Relaxed structures from a DFT study of Ta on Si's site in Si2CN4 (Aea2)

They can include metastable forms and reference structures, such as a clean host or a free molecule. Learned potentials proposed many of the starting structures, and made any amorphous part.

A periodic cell (C12N48Si23Ta, charge -3, atomic moments summing to 1.4 μB), relaxed in r2SCAN with forces of up to 0.22 eV/Å left:
84
Lattice="10.9346 0 0 5.4673 -6.963 -7.2743 5.4673 6.963 -7.2743" pbc="T T T"
C 16.375 0.046 -14.308
N 19.327 -1.175 -12.014
C 19.136 0.011 -11.979
N 13.361 1.188 -11.876
N 18.927 1.192 -11.889
C 13.589 0.005 -11.832
N 13.807 -1.185 -11.721
Si 7.854 -4.21 -9.781
Si 13.15 -4.198 -9.691
Si 15.962 -2.916 -9.695
Si 10.448 -2.769 -9.745
Si 16.991 2.78 -9.705
Si 11.419 2.899 -9.722
Si 14.222 4.088 -9.684
Si 8.724 4.33 -9.708
N 10.868 -1.141 -9.496
C 16.517 -0.076 -9.46
C 10.962 0.058 -9.523
N 16.791 1.103 -9.473
N 11.065 1.258 -9.488
N 16.249 -1.251 -9.397
N 17.221 -3.9 -9.137
N 8.934 -3.051 -8.989
N 12.944 3.199 -8.952
N 11.664 -3.724 -8.942
N 14.436 -3.303 -8.92
N 7.495 3.311 -8.92
N 15.692 3.595 -8.935
N 10.216 3.814 -8.913
N 13.456 -1.196 -7.358
Si 11.463 -4.096 -7.277
Si 8.761 -2.778 -7.305
Si 14.141 -2.752 -7.291
Si 7.693 2.826 -7.275
Si 13.087 2.828 -7.281
Si 15.925 3.907 -7.251
Si 10.363 4.187 -7.258
N 15.717 -6.168 -7.184
Ta 5.741 -4.388 -7.214
C 13.459 -0.001 -7.203
N 8.337 1.263 -7.181
C 8.356 0.057 -7.1
C 16.068 6.609 -7.085
N 11.05 -5.72 -7.015
N 8.422 -1.138 -6.981
N 13.432 1.192 -7.028
N 10.785 5.809 -6.973
N 5.527 5.463 -6.931
N 14.365 3.715 -6.558
N 7.625 -3.753 -6.546
N 12.976 -3.778 -6.524
N 10.292 -3.092 -6.528
N 6.152 2.882 -6.488
N 11.587 3.208 -6.526
N 8.842 3.861 -6.494
N 15.588 -2.847 -6.425
Si 7.615 -4.096 -4.901
Si 14.255 4.15 -4.9
Si 13.143 -4.129 -4.849
Si 10.396 -2.814 -4.836
Si 11.494 2.851 -4.84
Si 8.697 4.151 -4.805
Si 4.87 -2.603 -4.742
Si 5.939 2.616 -4.747
C 10.955 0.007 -4.587
N 11.133 1.199 -4.616
N 10.764 -1.186 -4.515
N 5.201 -1.084 -4.25
N 5.395 1.208 -4.17
N 13.023 3.227 -4.175
N 4.844 3.889 -4.157
N 11.608 -3.808 -4.107
N 6.125 -3.687 -4.114
N 3.383 -3.213 -4.057
N 8.888 -3.205 -4.085
N 7.521 3.106 -4.091
N 10.242 3.794 -4.114
C 4.81 0.083 -3.821
C 3.552 0.122 -2.778
N 3.107 1.301 -2.442
N 3.042 -1.005 -2.309
C 8.223 -0.055 -2.151
N 8.526 -1.224 -2.093
N 7.934 1.113 -2.138

A periodic cell (C12N48Si23Ta, charge -2, atomic moments summing to 0.7 μB), relaxed in r2SCAN with forces of up to 0.16 eV/Å left:
84
Lattice="10.9346 0 0 5.4673 -6.963 -7.2743 5.4673 6.963 -7.2743" pbc="T T T"
C 16.373 0.039 -14.322
N 19.32 -1.179 -11.988
C 19.115 0.005 -11.973
C 13.6 0.006 -11.852
N 13.397 1.195 -11.92
N 18.897 1.185 -11.906
N 13.799 -1.183 -11.726
Si 7.868 -4.254 -9.808
Si 13.135 -4.194 -9.689
Si 15.95 -2.91 -9.706
Si 10.42 -2.779 -9.74
Si 16.982 2.773 -9.705
Si 11.411 2.879 -9.722
Si 14.218 4.106 -9.673
Si 8.715 4.311 -9.714
N 10.804 -1.152 -9.462
C 16.55 -0.094 -9.45
C 10.943 0.042 -9.506
N 16.784 1.091 -9.475
N 11.092 1.237 -9.487
N 16.33 -1.283 -9.37
N 17.193 -3.972 -9.144
N 8.9 -3.081 -8.975
N 12.933 3.214 -8.959
N 11.648 -3.722 -8.942
N 14.432 -3.294 -8.922
N 7.482 3.311 -8.919
N 15.683 3.588 -8.934
N 10.205 3.793 -8.92
Ta 5.809 -4.278 -7.253
Si 11.449 -4.105 -7.28
Si 8.754 -2.753 -7.301
Si 14.123 -2.748 -7.295
N 13.49 -1.183 -7.336
Si 7.677 2.837 -7.273
Si 13.085 2.84 -7.287
Si 15.908 3.913 -7.258
Si 10.359 4.184 -7.267
C 13.485 0.015 -7.196
N 8.309 1.269 -7.177
C 8.334 0.067 -7.099
N 15.93 -6.069 -7.023
N 11.045 -5.726 -7.021
N 8.401 -1.131 -6.98
N 13.45 1.208 -7.038
N 5.506 5.493 -6.995
N 10.787 5.803 -6.997
C 16.162 6.668 -7.032
N 14.356 3.737 -6.558
N 12.961 -3.767 -6.525
N 7.575 -3.712 -6.517
N 10.263 -3.115 -6.527
N 6.137 2.907 -6.485
N 11.583 3.205 -6.533
N 8.836 3.865 -6.501
N 15.58 -2.904 -6.427
Si 7.638 -4.096 -4.856
Si 13.121 -4.138 -4.851
Si 11.483 2.848 -4.852
Si 14.242 4.152 -4.895
Si 10.394 -2.808 -4.837
Si 8.689 4.147 -4.813
Si 4.851 -2.622 -4.731
Si 5.934 2.616 -4.746
C 10.955 0.009 -4.598
N 11.127 1.202 -4.609
N 10.774 -1.185 -4.542
N 5.203 -1.094 -4.308
N 5.412 1.194 -4.18
N 13.01 3.22 -4.176
N 4.829 3.879 -4.152
N 11.59 -3.811 -4.105
N 6.112 -3.723 -4.13
N 3.372 -3.233 -4.062
N 8.883 -3.183 -4.078
N 7.514 3.111 -4.087
N 10.234 3.794 -4.114
C 4.827 0.069 -3.847
C 3.576 0.095 -2.799
N 3.142 1.281 -2.466
N 3.061 -1.023 -2.329
N 8.544 -1.207 -2.079
C 8.237 -0.04 -2.132
N 7.955 1.13 -2.107

A periodic cell (C12N48Si23Ta, charge -1), relaxed in r2SCAN with forces of up to 0.17 eV/Å left:
84
Lattice="10.9346 0 0 5.4673 -6.963 -7.2743 5.4673 6.963 -7.2743" pbc="T T T"
C 16.337 0.048 -14.319
N 19.349 -1.162 -12.024
C 19.101 0.012 -11.988
N 18.84 1.182 -11.909
N 13.735 -1.206 -11.786
C 13.607 -0.005 -11.832
N 13.472 1.198 -11.817
Si 7.87 -4.244 -9.828
Si 15.902 -2.844 -9.751
Si 13.131 -4.202 -9.689
Si 10.424 -2.767 -9.738
Si 16.987 2.793 -9.723
Si 11.42 2.883 -9.722
Si 14.228 4.122 -9.668
Si 8.719 4.288 -9.726
C 16.513 -0.057 -9.481
C 10.923 0.051 -9.495
N 16.769 1.116 -9.509
N 11.088 1.243 -9.513
N 16.265 -1.24 -9.392
N 10.763 -1.14 -9.413
N 17.164 -3.883 -9.122
N 8.904 -3.107 -8.971
N 12.945 3.218 -8.965
N 11.652 -3.711 -8.945
N 14.436 -3.294 -8.927
N 7.496 3.276 -8.933
N 15.695 3.6 -8.937
N 10.216 3.806 -8.933
Ta 5.889 -4.251 -7.283
Si 11.452 -4.107 -7.287
Si 8.765 -2.78 -7.301
Si 14.128 -2.762 -7.302
N 13.584 -1.181 -7.278
Si 7.683 2.786 -7.29
Si 13.085 2.845 -7.292
Si 15.911 3.875 -7.26
Si 10.348 4.188 -7.277
C 13.518 0.018 -7.17
N 8.276 1.195 -7.189
C 8.26 -0.005 -7.09
N 11.028 -5.719 -7.031
N 8.262 -1.208 -6.952
N 13.421 1.209 -7.039
N 5.508 5.477 -7.018
N 10.719 5.816 -6.98
C 5.419 6.662 -6.96
N 5.36 -6.048 -6.85
N 14.364 3.728 -6.556
N 7.599 -3.82 -6.503
N 12.972 -3.775 -6.536
N 10.269 -3.104 -6.531
N 15.626 -2.968 -6.462
N 6.143 2.885 -6.489
N 11.588 3.229 -6.542
N 8.834 3.813 -6.513
Si 13.121 -4.137 -4.858
Si 11.48 2.872 -4.867
Si 14.248 4.168 -4.898
Si 7.672 -4.115 -4.795
Si 10.405 -2.772 -4.845
Si 8.664 4.124 -4.838
Si 4.868 -2.626 -4.738
Si 5.921 2.605 -4.744
N 10.764 -1.146 -4.578
C 10.952 0.046 -4.605
N 11.124 1.239 -4.584
N 5.156 -1.079 -4.353
N 5.346 1.211 -4.154
N 12.994 3.263 -4.167
N 4.835 3.894 -4.152
N 11.603 -3.767 -4.114
N 6.134 -3.712 -4.132
N 3.396 -3.255 -4.082
N 8.897 -3.149 -4.081
N 7.51 3.08 -4.091
N 10.222 3.817 -4.136
C 4.773 0.072 -3.86
C 3.51 0.073 -2.809
N 3.038 1.249 -2.473
N 3.018 -1.051 -2.345
N 8.56 -1.197 -2.066
C 8.242 -0.034 -2.107
N 7.954 1.136 -2.059

A periodic cell (C12N48Si23Ta, charge -2, atomic moments summing to 0.7 μB), relaxed in r2SCAN with forces of up to 0.47 eV/Å left:
84
Lattice="10.9346 0 0 5.4673 -6.963 -7.2743 5.4673 6.963 -7.2743" pbc="T T T"
C 16.392 0.068 -14.325
C 20.814 -0.247 -13.479
C 19.65 -0.036 -12.403
N 19.274 1.172 -12.077
N 13.748 -1.18 -11.946
N 19.144 -1.157 -11.917
C 13.686 0.021 -11.842
N 13.609 1.215 -11.671
Si 7.697 -4.095 -9.787
Si 13.178 -4.114 -9.703
Si 10.414 -2.804 -9.732
Si 15.893 -2.741 -9.749
Si 11.49 2.839 -9.74
Si 17.005 2.881 -9.722
Si 8.792 4.199 -9.736
Si 14.251 4.162 -9.671
N 10.782 -1.164 -9.458
N 16.182 -1.097 -9.473
C 10.892 0.036 -9.514
C 16.421 0.082 -9.461
N 11 1.239 -9.504
N 16.622 1.27 -9.364
N 17.09 -3.767 -9.133
N 11.661 -3.739 -8.969
N 8.923 -3.194 -8.951
N 14.396 -3.147 -8.975
N 13.02 3.139 -8.989
N 7.576 3.252 -8.962
N 10.311 3.859 -8.977
N 15.798 3.88 -8.948
Ta 5.965 -4.684 -7.328
Si 11.523 -4.076 -7.283
Si 8.764 -2.852 -7.262
Si 14.289 -2.838 -7.274
Si 13.077 2.687 -7.321
Si 7.725 2.82 -7.306
Si 10.431 4.2 -7.294
N 13.021 0.999 -7.203
Si 15.84 4.041 -7.219
C 13.52 -0.095 -7.119
C 8.23 -0.018 -7.095
N 8.149 1.189 -7.105
N 11.088 -5.701 -7.043
N 8.307 -1.222 -7.027
N 13.987 -1.194 -6.985
N 10.729 5.841 -7.018
N 15.905 -6.219 -6.861
N 11.633 3.238 -6.551
N 8.915 3.813 -6.56
N 7.677 -3.902 -6.479
N 13.024 -3.746 -6.547
N 15.766 -3.187 -6.517
N 10.325 -3.084 -6.533
N 6.223 3.14 -6.534
N 14.397 3.377 -6.549
N 15.661 5.455 -6.341
Si 14.319 4.275 -5.018
Si 13.28 -4.258 -4.889
Si 4.992 -2.822 -4.878
Si 11.537 2.906 -4.859
Si 8.759 4.174 -4.888
Si 7.778 -4.129 -4.809
Si 10.508 -2.77 -4.845
Si 6.051 2.821 -4.845
N 5.414 -1.201 -4.579
N 10.864 -1.131 -4.565
C 5.554 -0.006 -4.604
C 10.974 0.075 -4.61
N 5.701 1.191 -4.557
N 11.07 1.277 -4.593
N 13.092 3.178 -4.183
N 10.289 3.897 -4.162
N 6.228 -3.772 -4.128
N 11.716 -3.783 -4.131
N 3.478 -3.154 -4.109
N 8.986 -3.132 -4.075
N 7.583 3.172 -4.115
N 4.826 3.759 -4.105
N 2.972 -1.107 -2.223
C 8.208 0.012 -2.16
N 8.063 1.209 -2.158
N 8.33 -1.189 -2.112
C 2.685 0.056 -2.111
N 2.37 1.223 -1.937

A periodic cell (C24N96Si47Ta, charge -2, atomic moments summing to 0.7 μB), relaxed in r2SCAN with forces of up to 0.12 eV/Å left:
168
Lattice="0 -13.9259 0 0 0 -14.5487 10.9346 -6.963 -7.2743" pbc="T T T"
N 10.387 -8.286 -21.146
N 10.207 -16.962 -20.994
C 9.814 -7.154 -20.874
C 8.698 -7.073 -19.726
Si 8.718 -9.8 -19.456
Si 7.767 -18.275 -19.44
Si 10.357 -16.717 -19.334
N 8.267 -5.892 -19.35
N 8.284 -8.212 -19.217
N 10.696 -15.108 -18.912
N 8.861 -17.165 -18.614
N 7.505 -10.81 -18.65
N 10.223 -10.244 -18.639
Si 8.71 -16.773 -16.972
Si 7.666 -11.123 -16.982
Si 4.92 -9.815 -16.973
Si 10.378 -9.786 -17.008
Si 6.03 -4.216 -16.991
N 10.745 -8.147 -16.792
C 10.924 -6.957 -16.764
N 8.328 -15.145 -16.674
C 8.184 -13.948 -16.705
N 8.039 -12.75 -16.664
N 5.239 -8.192 -16.674
C 5.469 -7.01 -16.699
N 5.673 -5.825 -16.632
N 7.512 -17.738 -16.202
N 10.241 -17.104 -16.225
N 6.151 -10.766 -16.218
N 3.403 -10.194 -16.24
N 8.885 -10.155 -16.217
N 4.801 -3.233 -16.238
Si 4.938 -16.735 -14.577
Si 10.397 -16.718 -14.565
Si 3.237 -9.814 -14.561
Si 8.743 -9.758 -14.556
Si 7.666 -18.048 -14.528
Ta 0.317 -11.538 -14.498
Si 6.003 -11.078 -14.534
Si 2.207 -4.152 -14.543
N 5.287 -15.088 -14.379
N 10.776 -15.086 -14.32
C 5.463 -13.896 -14.325
C 10.932 -13.891 -14.334
N 2.826 -8.177 -14.344
N 8.392 -8.121 -14.311
C 2.729 -6.976 -14.344
C 8.21 -6.93 -14.288
N 2.637 -5.771 -14.287
N 5.638 -12.705 -14.214
N 8.029 -5.741 -14.194
N 6.159 -17.657 -13.784
N 8.882 -17.056 -13.807
N 2.132 -10.818 -13.765
N 7.522 -10.706 -13.79
N 4.796 -10.072 -13.825
N 10.253 -10.108 -13.782
N 0.706 -3.803 -13.794
N 3.43 -3.167 -13.808
Si 4.914 -9.698 -12.153
Si 8.739 -16.67 -12.137
Si 2.225 -11.084 -12.103
Si 7.67 -11.022 -12.107
Si 10.418 -9.749 -12.103
Si 0.551 -4.156 -12.118
Si 6.001 -4.062 -12.108
Si 3.263 -2.775 -12.137
C 10.914 -20.854 -11.9
N 2.894 -15.076 -11.902
N 8.371 -15.035 -11.905
C 8.191 -13.844 -11.887
N 5.242 -8.059 -11.906
C 5.439 -6.871 -11.893
N 0.319 -5.811 -11.863
C 2.741 -13.883 -11.835
N 8.01 -12.654 -11.813
N 10.825 -8.13 -11.847
C 0.032 -6.978 -11.786
N 5.63 -5.683 -11.821
N 2.597 -12.694 -11.697
N 7.517 -17.618 -11.374
N 10.254 -17.025 -11.406
N 0.684 -10.745 -11.379
N 6.153 -10.625 -11.391
N 3.423 -10.074 -11.365
N 8.898 -10.075 -11.35
N 2.062 -3.738 -11.364
N 4.78 -3.095 -11.368
Si 7.675 -18.016 -9.703
Si 10.426 -16.759 -9.702
Si 4.938 -16.669 -9.689
Si 0.527 -11.107 -9.703
Si 5.965 -11.022 -9.73
Si 3.251 -9.722 -9.695
Si 8.736 -9.741 -9.656
Si 2.21 -4.079 -9.687
N 5.501 -12.641 -9.576
C 5.409 -13.84 -9.518
C 8.183 -6.924 -9.47
N 7.989 -5.738 -9.535
N 10.855 -15.139 -9.4
N 5.304 -15.04 -9.416
N 0.186 -12.731 -9.39
N 2.856 -8.099 -9.428
N 8.347 -8.118 -9.381
C 2.727 -6.9 -9.445
N 2.596 -5.702 -9.399
N 6.159 -17.64 -8.959
N 2.041 -10.707 -8.954
N 7.48 -10.719 -8.97
N 8.906 -17.083 -8.945
N 4.77 -10.057 -8.948
N 10.248 -10.113 -8.91
N 0.692 -3.735 -8.939
N 3.425 -3.107 -8.934
Si 7.571 -11.181 -7.308
Si 2.193 -11.071 -7.279
Si 4.92 -9.729 -7.263
Si 0.534 -4.104 -7.272
Si 6.012 -4.106 -7.285
Si 8.729 -16.741 -7.245
N 7.559 -12.858 -7.227
Si 10.33 -9.813 -7.178
Si 3.278 -2.782 -7.245
C 7.964 -13.987 -7.147
C 5.439 -6.919 -7.054
N 5.582 -5.726 -7.093
N 2.892 -15.087 -6.956
N 8.321 -15.124 -7.024
C 2.735 -13.892 -7.019
N 2.576 -12.698 -7.021
N 5.266 -8.109 -6.978
N 0.153 -5.733 -7.014
N 10.135 -19.961 -6.947
N 7.503 -17.709 -6.534
N 0.676 -10.717 -6.536
N 6.106 -10.714 -6.52
N 8.872 -10.472 -6.513
N 3.399 -10.092 -6.54
N 2.051 -3.761 -6.516
N 4.791 -3.155 -6.517
Si 0.516 -11.075 -4.859
Si 3.267 -9.792 -4.855
Si 5.006 -16.805 -4.828
Si 5.995 -11.127 -4.85
Si 2.202 -4.148 -4.843
C 5.481 -13.97 -4.605
N 5.564 -12.765 -4.624
N 0.065 -12.69 -4.63
C 2.702 -6.984 -4.604
N 2.532 -5.79 -4.611
N 5.388 -15.175 -4.524
N 2.858 -8.178 -4.54
N 2.073 -10.81 -4.155
N 6.195 -17.841 -4.124
N 4.771 -10.162 -4.1
N 0.691 -3.772 -4.08
N 3.456 -3.225 -4.105
Si 2.203 -11.167 -2.47
Si 0.513 -4.13 -2.394
Si 3.288 -2.873 -2.434
N 2.93 -15.168 -2.187
C 2.746 -13.979 -2.186
C 0.022 -6.974 -2.168
N 0.123 -5.769 -2.159
N 2.561 -12.788 -2.118
N 0.655 -10.892 -1.85
N 2.054 -3.814 -1.678

A periodic cell (C12N48Si23Ta, charge -1), relaxed in r2SCAN with forces of up to 0.20 eV/Å left:
84
Lattice="10.9346 0 0 5.4673 -6.963 -7.2743 5.4673 6.963 -7.2743" pbc="T T T"
C 16.374 0.067 -14.336
C 21.03 -0.159 -13.567
C 19.801 -0.043 -12.54
N 19.395 1.163 -12.238
N 19.296 -1.165 -12.075
N 13.799 -1.176 -11.887
C 13.68 0.02 -11.808
N 13.561 1.213 -11.656
Si 7.728 -4.162 -9.782
Si 13.159 -4.123 -9.7
Si 10.404 -2.779 -9.725
Si 15.91 -2.829 -9.749
Si 16.97 2.782 -9.714
Si 11.471 2.865 -9.729
Si 8.72 4.119 -9.706
Si 14.27 4.168 -9.678
C 10.882 0.052 -9.509
N 11.033 1.248 -9.526
N 16.351 -1.238 -9.416
N 10.733 -1.143 -9.427
C 16.458 -0.035 -9.448
N 16.549 1.166 -9.392
N 17.087 -3.916 -9.125
N 11.652 -3.718 -8.966
N 8.902 -3.183 -8.952
N 12.996 3.206 -8.99
N 10.262 3.838 -8.966
N 14.418 -3.197 -8.944
N 7.548 3.11 -8.948
N 15.781 3.796 -8.942
Si 11.512 -4.088 -7.288
Si 8.78 -2.842 -7.264
Si 14.198 -2.765 -7.277
Si 7.688 2.786 -7.271
Si 13.08 2.8 -7.318
Si 10.39 4.205 -7.292
Ta 5.921 -4.396 -7.229
C 13.492 -0.003 -7.15
N 13.094 1.127 -7.153
Si 15.859 4.111 -7.225
N 13.853 -1.146 -7.102
N 11.12 -5.711 -7.037
N 8.263 -1.256 -6.96
C 8.183 -0.049 -7.009
N 8.086 1.153 -6.991
N 10.661 5.85 -7.044
N 5.21 -5.976 -6.685
N 5.065 5.682 -6.735
N 14.381 3.535 -6.55
N 7.678 -3.925 -6.472
N 13.004 -3.732 -6.544
N 10.313 -3.11 -6.53
N 15.701 -2.995 -6.477
N 6.191 3.151 -6.522
N 11.614 3.271 -6.544
N 8.888 3.79 -6.546
Si 13.279 -4.314 -4.91
Si 11.491 2.857 -4.879
Si 8.737 4.165 -4.877
Si 14.227 4.197 -4.948
Si 7.766 -4.135 -4.773
Si 4.925 -2.756 -4.793
Si 10.524 -2.827 -4.837
Si 6.02 2.844 -4.844
N 11.076 1.216 -4.654
N 10.936 -1.198 -4.556
C 11.008 0.009 -4.632
N 5.678 1.213 -4.573
C 5.465 0.032 -4.524
N 5.25 -1.149 -4.403
N 13.029 3.178 -4.162
N 11.701 -3.89 -4.13
N 6.208 -3.723 -4.128
N 3.436 -3.211 -4.081
N 8.981 -3.135 -4.082
N 7.545 3.193 -4.101
N 4.796 3.792 -4.108
N 10.256 3.825 -4.147
N 2.809 -1.225 -2.178
C 2.733 -0.024 -2.199
C 8.225 0.018 -2.169
N 2.652 1.184 -2.154
N 8.014 1.206 -2.153
N 8.422 -1.169 -2.134

A periodic cell (C12N48Si23Ta, charge -3), relaxed in r2SCAN with forces of up to 0.15 eV/Å left:
84
Lattice="10.9346 0 0 5.4673 -6.963 -7.2743 5.4673 6.963 -7.2743" pbc="T T T"
C 16.393 0.087 -14.357
C 20.815 -0.169 -13.411
C 19.696 -0.001 -12.437
N 19.108 -1.124 -11.979
N 19.318 1.204 -12.019
N 13.903 -1.143 -11.852
C 13.688 0.043 -11.806
N 13.482 1.227 -11.687
Si 7.805 -4.17 -9.86
Si 11.454 2.885 -9.75
Si 13.179 -4.124 -9.707
Si 16.016 -2.94 -9.696
Si 10.418 -2.762 -9.736
Si 16.974 2.742 -9.714
Si 14.265 4.144 -9.681
Si 8.702 4.157 -9.679
N 10.982 1.272 -9.597
C 10.861 0.074 -9.547
N 10.749 -1.122 -9.417
C 16.512 -0.108 -9.423
N 16.57 1.105 -9.413
N 16.423 -1.313 -9.342
N 17.181 -4.079 -9.171
N 11.686 -3.68 -8.961
N 8.933 -3.187 -8.958
N 12.981 3.197 -8.999
N 15.785 3.767 -8.955
N 10.256 3.853 -8.96
N 14.475 -3.274 -8.942
N 7.55 3.108 -8.944
Si 11.519 -4.055 -7.284
Si 8.762 -2.84 -7.281
Si 14.233 -2.794 -7.287
C 13.383 -0.055 -7.283
N 12.904 1.047 -7.3
Si 13.058 2.733 -7.332
Si 7.708 2.814 -7.261
Si 10.41 4.219 -7.286
Ta 5.822 -4.506 -7.206
N 13.822 -1.17 -7.242
Si 15.812 4.077 -7.224
N 11.095 -5.683 -7.072
N 10.72 5.863 -7.061
N 8.335 -1.207 -7.03
C 8.25 -0.003 -7.033
N 8.164 1.202 -6.966
N 5.107 -6.122 -6.655
N 14.406 3.316 -6.554
N 7.652 -3.873 -6.51
N 13.009 -3.723 -6.532
N 10.309 -3.091 -6.532
N 6.212 3.164 -6.53
N 11.623 3.276 -6.549
N 8.903 3.837 -6.535
N 15.683 -2.973 -6.443
N 15.623 5.477 -6.392
Si 14.333 4.348 -5.088
Si 13.263 -4.274 -4.872
Si 11.582 2.898 -4.866
Si 7.714 -4.113 -4.84
Si 10.492 -2.812 -4.834
Si 4.894 -2.709 -4.788
Si 6.05 2.89 -4.845
Si 8.801 4.187 -4.85
N 11.182 1.227 -4.671
N 10.877 -1.173 -4.557
C 11.032 0.03 -4.638
N 5.761 1.242 -4.574
C 5.483 0.076 -4.506
N 5.216 -1.094 -4.368
N 13.114 3.238 -4.212
N 11.675 -3.858 -4.118
N 6.186 -3.666 -4.129
N 3.39 -3.108 -4.064
N 8.951 -3.144 -4.091
N 7.585 3.224 -4.103
N 4.832 3.819 -4.107
N 10.307 3.809 -4.121
N 2.923 1.177 -2.406
C 2.842 -0.015 -2.24
C 8.217 0 -2.174
N 7.956 1.179 -2.203
N 8.452 -1.181 -2.117
N 2.776 -1.209 -2.021

A periodic cell (C12N48Si23Ta, charge -4, atomic moments summing to 1.8 μB), relaxed in r2SCAN with forces of up to 0.22 eV/Å left:
84
Lattice="10.9346 0 0 5.4673 -6.963 -7.2743 5.4673 6.963 -7.2743" pbc="T T T"
C 16.422 0.078 -14.351
C 20.58 -0.286 -13.325
C 19.514 -0.121 -12.296
N 13.782 -1.147 -11.924
N 19.077 1.079 -11.887
N 19.036 -1.28 -11.78
C 13.698 0.057 -11.847
N 13.593 1.249 -11.702
Si 10.468 -2.803 -9.765
Si 11.509 2.864 -9.751
Si 8.813 4.231 -9.75
Si 13.223 -4.109 -9.725
Si 7.693 -4.031 -9.739
Si 15.949 -2.711 -9.726
Si 17.014 2.915 -9.71
Si 14.247 4.148 -9.687
C 10.911 0.054 -9.593
N 10.981 1.261 -9.594
N 10.843 -1.15 -9.523
N 16.055 -1.017 -9.508
C 16.383 0.137 -9.455
N 16.645 1.312 -9.312
N 17.181 -3.579 -9.06
N 11.717 -3.722 -8.977
N 9.008 -3.195 -8.966
N 14.429 -3.151 -8.993
N 13.038 3.109 -8.973
N 7.585 3.316 -8.96
N 10.326 3.872 -8.968
N 15.787 3.896 -8.937
Ta 5.924 -4.899 -7.28
Si 11.555 -4.068 -7.293
Si 14.323 -2.907 -7.279
Si 8.829 -2.808 -7.295
N 12.893 0.901 -7.281
Si 13.088 2.594 -7.313
Si 7.751 2.895 -7.308
Si 10.486 4.203 -7.285
C 13.431 -0.179 -7.16
Si 15.765 4.014 -7.195
N 11.035 -5.683 -7.094
N 8.477 -1.13 -7.125
C 8.323 0.064 -7.145
N 8.176 1.266 -7.107
N 13.918 -1.263 -6.997
N 10.834 5.84 -7.029
N 15.782 -6.277 -6.655
N 6.258 3.222 -6.552
N 8.959 3.866 -6.555
N 7.729 -3.791 -6.529
N 13.064 -3.832 -6.548
N 15.79 -3.189 -6.524
N 10.396 -3.039 -6.541
N 14.448 3.12 -6.511
N 11.662 3.212 -6.538
N 15.351 5.348 -6.296
Si 14.328 4.245 -5.054
Si 13.283 -4.324 -4.864
Si 7.752 -4.095 -4.896
Si 4.994 -2.827 -4.903
Si 6.092 2.841 -4.879
Si 8.804 4.213 -4.876
Si 10.519 -2.775 -4.842
Si 11.567 2.901 -4.83
C 5.551 0.005 -4.66
N 5.826 1.18 -4.672
N 5.282 -1.165 -4.586
C 10.95 0.076 -4.596
N 11.012 1.281 -4.604
N 10.864 -1.131 -4.528
N 13.124 3.067 -4.163
N 10.33 3.924 -4.154
N 11.729 -3.768 -4.118
N 6.271 -3.665 -4.1
N 3.493 -3.184 -4.106
N 8.995 -3.14 -4.089
N 7.623 3.191 -4.135
N 4.863 3.729 -4.116
N 3.017 -1.057 -2.267
N 8.276 -1.208 -2.162
C 8.18 -0.003 -2.202
N 8.039 1.194 -2.209
C 2.68 0.092 -2.09
N 2.31 1.236 -1.863

A periodic cell (C12N48Si23Ta, charge -4, atomic moments summing to 0.7 μB), relaxed in r2SCAN with forces of up to 0.27 eV/Å left:
84
Lattice="10.9346 0 0 5.4673 -6.963 -7.2743 5.4673 6.963 -7.2743" pbc="T T T"
C 16.411 0.067 -14.353
N 10.542 0.683 -13.721
C 20.687 -0.277 -13.235
C 19.576 -0.109 -12.279
N 13.758 -1.151 -11.967
C 13.678 0.05 -11.859
N 19.146 1.101 -11.871
N 19.023 -1.267 -11.811
N 13.593 1.241 -11.678
Si 10.456 -2.81 -9.773
Si 11.503 2.859 -9.753
Si 8.81 4.247 -9.751
Si 13.217 -4.103 -9.725
Si 7.673 -4.012 -9.75
Si 15.938 -2.688 -9.736
Si 17.015 2.92 -9.712
Si 14.244 4.153 -9.686
C 10.896 0.05 -9.583
N 10.99 1.255 -9.566
N 10.808 -1.153 -9.523
N 15.987 -0.988 -9.544
C 16.355 0.153 -9.471
N 16.659 1.315 -9.31
N 17.189 -3.511 -9.065
N 11.711 -3.719 -8.979
N 9.005 -3.216 -8.964
N 14.42 -3.142 -8.993
N 13.03 3.122 -8.972
N 7.584 3.328 -8.962
N 10.324 3.874 -8.971
N 15.787 3.902 -8.94
Ta 5.925 -4.894 -7.326
Si 11.55 -4.081 -7.297
Si 14.318 -2.905 -7.273
Si 8.806 -2.834 -7.291
N 12.926 0.915 -7.285
Si 13.092 2.606 -7.313
Si 7.741 2.872 -7.318
Si 10.476 4.195 -7.285
C 13.442 -0.172 -7.158
C 8.307 0.037 -7.165
N 8.196 1.245 -7.154
Si 15.775 4.03 -7.192
N 11.031 -5.694 -7.103
N 8.425 -1.162 -7.118
N 13.909 -1.265 -6.986
N 10.816 5.831 -7.025
N 13.059 -3.842 -6.555
N 10.384 -3.052 -6.554
N 6.25 3.193 -6.552
N 8.95 3.838 -6.562
N 7.726 -3.843 -6.524
N 15.778 -3.209 -6.529
N 11.655 3.201 -6.545
N 14.442 3.155 -6.519
N 15.399 5.359 -6.284
Si 14.324 4.264 -5.062
Si 13.293 -4.322 -4.862
Si 7.756 -4.107 -4.885
Si 4.989 -2.836 -4.918
Si 10.513 -2.782 -4.856
Si 6.088 2.828 -4.875
Si 8.794 4.21 -4.89
Si 11.56 2.901 -4.833
C 5.567 -0.006 -4.66
N 5.311 -1.179 -4.617
N 10.86 -1.134 -4.551
C 10.941 0.074 -4.609
N 5.838 1.171 -4.636
N 11.002 1.279 -4.608
N 13.118 3.07 -4.172
N 10.317 3.925 -4.161
N 11.726 -3.769 -4.121
N 6.256 -3.691 -4.109
N 3.485 -3.153 -4.11
N 8.995 -3.139 -4.086
N 7.618 3.195 -4.135
N 4.859 3.728 -4.125
N 8.273 -1.2 -2.172
N 3.034 -1.033 -2.246
C 8.182 0.005 -2.2
N 8.058 1.205 -2.193
C 2.656 0.106 -2.082
N 2.236 1.239 -1.867
